DFT results

PBEsol predicts that Cu4Al2InBS8 (space group C2) (+1% biaxial strain in the (001) plane) has a volume of 17.8 Å^3/atom.

PBEsol gives Na2SiSe3 (space group Cmc2_1) ((001) plane strained biaxially by -0.5%) a directional harmonic mean hole mass ⟨1/m_h*⟩⁻¹ of 0.984 m0, a strain energy of 0.330 meV atom⁻¹ and an average in-plane stress (tensile positive) of -0.297 GPa.

HSE06 predicts that Ba4Hf3S10 (barium hafnium sulfide) (space group I4/mmm) has a computed lowest direct bandgap of 1.796 eV.

r2SCAN predicts that Pd4MnNi4 intermetallic (space group I4/mmm) has a total magnetic moment per atom of 0.92 Bohr magnetons per atom.

MACE-MPA-0 (machine-learned potential) predicts that Y4LaSb5 (yttrium lanthanum antimonide) (space group I4/m) has a compression modulus of 56 GPa.

HSE06 gives Zr3Pt2NiGe3 (zirconium platinum nickel germanide) (space group P3m1) ((11-20) plane strained biaxially by -0.5%) an ε_zz (z normal to the (11-20) plane) of 0.399 %.

LDA gives ScAl2Ga6 intermetallic (space group P6/mmm) a density of states within about 0.2 eV of the Fermi energy of 0.435 states/eV per atom.

non-SCC DFTB (tight binding) gives SiO2 (space group P1) (uniaxially strained by +2% along [100]) a volume of 16.4 Å^3/atom. Experiment gives unstrained SiO2 (P1) a volume of 14.74 Å³/atom (diffraction).

PBEsol gives Ni2Fe intermetallic (space group P2/m) (+1.8% shear, axes [010] and [001]) an average nearest-neighbor distance of 2.439 Å, a shortest center-to-vertex distance in the Ni coordination polyhedron of 2.438 Å and a distance from nickel to the furthest atom in its first coordination sphere of 2.507 Å.

r²SCAN+rVV10 gives Sn3F8 (space group P21/c) a unit cell dimension a of 5.045 Å, a b lattice parameter of 5.277 Å, a length of lattice vector c of 13.37 Å, a theoretical density of 5.116 g cm⁻³, an average nearest-neighbor distance of 2.020 Å and an angle between the a and c axes of the conventional cell of 112.1 °. Experimentally, it has a = 5.215, b = 5.321 Å (single crystal, single-crystal X-ray diffraction, on the paper's own axes).

r2SCAN gives ScTaO4 (scandium tantalum oxide) (space group P2_1) (+1.5% shear, axes [100] and [010]) a strain energy of 1.133 meV atom⁻¹ and a shear stress of 2.179 GPa.

r2SCAN predicts that Sr2NiCuP2 (strontium nickel copper phosphide) (space group P-6m2) has a compression modulus of 79 GPa.